[GGA-PBEsol] PrCoCuB2 (F222, No. 22): average volume per atom = 12 Å³ per atom
[AM05] La3Cd2Sn2 (Immm, No. 71): average volume per atom = 30 Å³ per atom
[GGA-PBEsol] Ca2NH (P-3m1, No. 164): average volume per atom = 16 Å³ per atom [measured: Ca2NH (Fd-3m): volume = 16.28 Å³/atom (293 K, diffraction)]
[PET-OMAD-S (machine-learned potential)] YSc4InN6 (P3m1, No. 156): average volume per atom = 12 Å³ per atom
[HSE] In2GaAlAs2P2 (Cm, No. 8): average volume per atom = 24 Å³ per atom
[GGA-PBEsol] Au2MgSiTe4 (I-4, No. 82): average volume per atom = 30 Å³ per atom
[PET-OMat-S (machine-learned potential)] GeSiC (P-3m1): average volume per atom = 15 Å³ per atom
[DFT-LDA] ZnTe (P-3m1): average volume per atom = 26 Å³ per atom [measured: ZnTe (F-43m): volume = 28.22 Å³/atom (diffraction)]
[HISS] W2Mo (Cmcm, No. 63): average volume per atom = 16 Å³ per atom
[GGA-PBEsol] Zn6SeS5 (P-62m): average volume per atom = 16 Å³ per atom
[HSE] Nb3Mo2Co (P4/mmm, No. 123): average volume per atom = 16 Å³ per atom
[r²SCAN] beta-Sn3N4: average volume per atom = 17 Å³ per atom
[r2SCAN+rVV10] Na2LaScSeS3 (Pm, No. 6): average volume per atom = 23 Å³ per atom
[GGA-PBEsol] B3Al2P4As (R3m, No. 160): average volume per atom = 15 Å³ per atom
[SCAN] L12 NbIr3: average volume per atom = 14 Å³ per atom [measured: volume = 14.72 Å³/atom (diffraction)]
[r²SCAN] SrCaF4 (P4/mmm, No. 123), 1 + 1 superlattice: average volume per atom = 15 Å³ per atom